Simulation summary

optB86b-vdW predicts that tetragonal Zr6Ti4AgPd (No. 139) has a near-Fermi-level density of states (DOS, window half-width ≈ 0.4 eV) of 1.168 states/eV per atom.
HSE gives orthorhombic Ta2MnVPt4 (No. 65) a near-Fermi-level density of states (DOS, window half-width ≈ 0.4 eV) of 0.446 states/eV per atom, a spin polarization near the Fermi level of -40.08 %, a Hill-averaged shear modulus GH of 105.0 GPa, a polycrystalline Young's modulus (Hill) of 272.8 GPa, a highest phonon frequency at q = 0 for the cell used in the calculation of 257.6 cm^-1 and a highest spin moment of any atom of 4.012 μB.
r2SCAN+SOC predicts that trigonal Hg5ZnSe2Te4 (No. 156) has a volume of 32.0 Å³/atom.
r²SCAN gives orthorhombic NbPd2 (No. 71) (-3% (100) biaxial strain, out-of-plane dimension fixed) (remark: without LO-TO splitting) a maximum zone-center phonon frequency (no LO-TO splitting) of 229 cm^-1.
r²SCAN predicts that ZnS (P3m1) (+2% biaxial strain in the (10-10) plane) (remark: without LO-TO splitting) has a maximum zone-center phonon frequency (no LO-TO splitting) of 331 cm^-1. Experimentally, unstrained ZnS (F-43m) has a highest zone-centre phonon of 276.9 cm⁻¹ (inelastic neutron scattering at room temperature).
PET-MAD-S 1.6+D3(BJ) (machine-learned potential) gives rhombohedral PbZn4Se2Te3 (No. 160) (in the CdZn4Se2Te3 lattice) a softest optical mode frequency at q = 0 (negative if unstable) of -31.39 cm^-1.
BLYP gives cubic TaIrSi (No. 216) a conduction-band effective mass of 0.26 m_e.
PBEsol+DMFT gives orthorhombic Ta3WCo2 (No. 42) ((001) biaxial strain, ε = +0.75%) a maximum dynamically screened moment of a d shell in the paramagnetic state of 0.100 μB, a maximum equal-time d-shell moment of 1.441 μB and a quasiparticle mass enhancement factor m*/mb of 1.075.
r²SCAN gives Cs2KRbAu4Se4 (Imm2) a mean electronic dielectric constant ε∞ of 4.337 and a polarization-averaged long-wavelength refractive index of 2.083.
r²SCAN gives rhombohedral MgCd2ZnO4 (No. 160) (shear strain of +3.6% between the [0001] and [11-20] directions) an energy relative to the unstrained structure of 0.746 meV/atom and a σ_shear of 0.482 GPa.
SCAN predicts that cubic VRhSn (No. 216) (in the TaRhSn lattice) has a theoretical lowest direct bandgap of 1.155 eV.
rev-vdW-DF2 predicts that Ta3Nb (Fm-3m) has a near-Fermi-level density of states (DOS, window half-width ≈ 0.2 eV) of 1.401 states/eV per atom, a Fermi-surface average of vF of 5.541 10⁵ m/s, a Hill-averaged shear modulus GH of 60.11 GPa, a polycrystalline Young's modulus (Hill) of 163.2 GPa, a c11 of 270.6 GPa and a c12 of 151.3 GPa.